Computed values

A neutral native oxygen interstitial (O_i) in ordered Sn0.5Ge0.25Si0.25O2 (Imm2) (36-atom supercell, elemental reference states) was studied in SevenNet-0 (machine-learned potential), where its formation energy E_f equals 1.8 eV.
Within r2SCAN, Co5RuGe2Si (Amm2) is found to have a mean bond length at the Co site for 12-fold coordination of 2.596 Å.
The (1 0 1) surface plane of Hf3Zn2 (P4/mmm) (9.5 Å slab) was studied in r2SCAN, where its surface energy per unit area equals 2.0 J m⁻².
Within r2SCAN, substitutional tellurium on the scandium site (Te_Sc) in scheelite-type ScVO4 (I41/a) (1-in-10 replacement) is found to have a calculated widest DOS gap near the Fermi level EF of 2.025 eV and a calculated E_gap (HOMO-LUMO) of 0.000 eV. In the lab, undoped ScVO4 (I41/amd) shows an optical gap of 3.49 eV (77 K, lowest band of the luminescence excitation spectrum).